crystal; space group; theory; remark; result; experiment
CdSe; Cmc21; r2SCAN; -; "arithmetic mean of the Voigt and Reuss shear moduli 14.84 GPa; Hill-averaged Young's modulus 40.66 GPa; polycrystalline Poisson's ratio ν (Hill average) 0.369; polycrystalline longitudinal sound velocity 3.614 km s⁻¹; speed of sound (shear waves, polycrystal) 1.644 km s⁻¹; Debye temperature (elastic) 179.7 K"; CdSe (P63mc): shear modulus = 15.29 GPa (polycrystal, 295 K, from pulse-echo speeds of sound), Young's modulus = 42 GPa, Poisson's ratio = 0.37, longitudinal speed of sound = 3.86 km/s (single crystal, 300 K, piezoelectrically active mode), transverse speed of sound = 1.54 km/s (300 K), Debye temperature = 181 K
Pt4Pd6LiNi; I4/mmm; MACE-MPA-0 (machine-learned potential); -; "arithmetic mean of the Voigt and Reuss shear moduli 58.80 GPa; Hill-averaged Young's modulus 158.0 GPa; stiffness matrix element C11 222.2 GPa; stiffness matrix element C12 148.8 GPa; stiffness matrix element C13 145.2 GPa; stiffness matrix element C33 197.6 GPa"; -
Al3In2P4Sb; P1; PET-MAD-S 1.6 (machine-learned potential); -; "arithmetic mean of the Voigt and Reuss shear moduli 35.46 GPa; Hill-averaged Young's modulus 90.28 GPa; Γ-point frequency of the computational cell's topmost phonon branch 419.9 cm^-1; enthalpy of mixing ΔH_mix from the I-4 end members In5P4Sb and Al5P4Sb 6.443 meV per atom; polycrystalline Poisson's ratio ν (Hill average) 0.273; empirical-model Hv 5.354 GPa"; -
Ga2Te5; I4/m; PET-OMAD-S (machine-learned potential); -; "arithmetic mean of the Voigt and Reuss shear moduli 22.65 GPa; Hill-averaged Young's modulus 50.87 GPa; stiffness matrix element C11 52.62 GPa; stiffness matrix element C12 6.30 GPa; stiffness matrix element C13 5.27 GPa; stiffness matrix element C33 64.23 GPa"; -
Cd2SnPbAs4; I-42m; PET-MAD-S 1.6 (machine-learned potential); -; "arithmetic mean of the Voigt and Reuss shear moduli 21.61 GPa; Hill-averaged Young's modulus 57.01 GPa; stiffness matrix element C11 70.28 GPa; stiffness matrix element C12 44.32 GPa; stiffness matrix element C13 43.01 GPa; stiffness matrix element C33 70.44 GPa"; -
YAl2ScO6; P1; PBEsol; -; "arithmetic mean of the Voigt and Reuss shear moduli 61.65 GPa; Hill-averaged Young's modulus 164.3 GPa; polycrystalline Poisson's ratio ν (Hill average) 0.333; polycrystalline longitudinal sound velocity 7.606 km s⁻¹; speed of sound (shear waves, polycrystal) 3.808 km s⁻¹"; -
Mg4TaNbN6; C2; PET-OMAD-S (machine-learned potential); -; "arithmetic mean of the Voigt and Reuss shear moduli 70.79 GPa; Hill-averaged Young's modulus 183.4 GPa; Γ-point frequency of the computational cell's topmost phonon branch 781.3 cm^-1; enthalpy of mixing ΔH_mix from the C2/c end members Mg2TaN3 and Mg2NbN3 0.337 meV per atom; polycrystalline Poisson's ratio ν (Hill average) 0.295; polycrystalline longitudinal sound velocity 6.875 km s⁻¹"; -
BaCuSb; P-6m2; PBEsol; -; "arithmetic mean of the Voigt and Reuss shear moduli 30.95 GPa; Hill-averaged Young's modulus 77.10 GPa; stiffness matrix element C11 105.6 GPa; stiffness matrix element C12 39.28 GPa; stiffness matrix element C13 23.82 GPa; stiffness matrix element C33 78.43 GPa"; -
Be2Hg4Te5Se; Cm; MACE-MPA-0+D3(BJ) (machine-learned potential); -; "arithmetic mean of the Voigt and Reuss shear moduli 16.34 GPa; Hill-averaged Young's modulus 44.07 GPa; Γ-point frequency of the computational cell's topmost phonon branch 463.7 cm^-1; enthalpy of mixing ΔH_mix from the Cmc21 end members BeHg2Te3 and BeHg2Se3 1.756 meV per atom; polycrystalline Poisson's ratio ν (Hill average) 0.348; polycrystalline longitudinal sound velocity 3.090 km s⁻¹"; -
Ni8B3C; P422; SevenNet-l3i5 (machine-learned potential); -; "arithmetic mean of the Voigt and Reuss shear moduli 74.44 GPa; Hill-averaged Young's modulus 203.5 GPa; stiffness matrix element C11 422.4 GPa; stiffness matrix element C12 243.5 GPa; stiffness matrix element C13 191.1 GPa; stiffness matrix element C33 280.6 GPa"; -
Lu2MnNi3Ge4; C222; SevenNet-0 (machine-learned potential); -; "arithmetic mean of the Voigt and Reuss shear moduli 30.45 GPa; Hill-averaged Young's modulus 84.07 GPa; Γ-point frequency of the computational cell's topmost phonon branch 275.4 cm^-1; enthalpy of mixing ΔH_mix from the I4/mmm end members LuMn2Ge2 and LuNi2Ge2 2.907 meV per atom; polycrystalline Poisson's ratio ν (Hill average) 0.380; polycrystalline longitudinal sound velocity 4.164 km s⁻¹"; -
Sr2MnTeO6; Fm-3m; HSE12s; not the ground state; "arithmetic mean of the Voigt and Reuss shear moduli 77.22 GPa; Hill-averaged Young's modulus 196.0 GPa; stiffness matrix element C11 247.2 GPa; stiffness matrix element C12 88.85 GPa; stiffness matrix element C44 75.93 GPa; Γ-point frequency of the computational cell's topmost phonon branch 811.9 cm^-1"; -
SrZn2O3; Immm; rigid-ion Morse (force field); -; "arithmetic mean of the Voigt and Reuss shear moduli 59.79 GPa; Hill-averaged Young's modulus 154.6 GPa; polycrystalline Poisson's ratio ν (Hill average) 0.293; polycrystalline longitudinal sound velocity 5.786 km s⁻¹; speed of sound (shear waves, polycrystal) 3.129 km s⁻¹; Debye temperature (elastic) 453.2 K"; -
Be3MgS3Se; P3m1; SevenNet-0+D3(BJ) (machine-learned potential); -; "arithmetic mean of the Voigt and Reuss shear moduli 32.19 GPa; Hill-averaged Young's modulus 84.40 GPa; stiffness matrix element C11 119.2 GPa; stiffness matrix element C12 49.61 GPa; stiffness matrix element C13 44.83 GPa; stiffness matrix element C33 156.4 GPa"; -
Mn2Co3Ga; Cmmm; PET-OMat-S (machine-learned potential); -; "arithmetic mean of the Voigt and Reuss shear moduli 89.40 GPa; Hill-averaged Young's modulus 233.2 GPa; polycrystalline Poisson's ratio ν (Hill average) 0.304; polycrystalline longitudinal sound velocity 6.111 km s⁻¹; speed of sound (shear waves, polycrystal) 3.241 km s⁻¹; Debye temperature (elastic) 476.5 K"; -
Al2Si2S3O3; P1; SevenNet-0 (machine-learned potential); -; "arithmetic mean of the Voigt and Reuss shear moduli 37.77 GPa; Hill-averaged Young's modulus 95.19 GPa; Γ-point frequency of the computational cell's topmost phonon branch 735.6 cm^-1; polycrystalline Poisson's ratio ν (Hill average) 0.260; polycrystalline longitudinal sound velocity 6.381 km s⁻¹; speed of sound (shear waves, polycrystal) 3.633 km s⁻¹"; -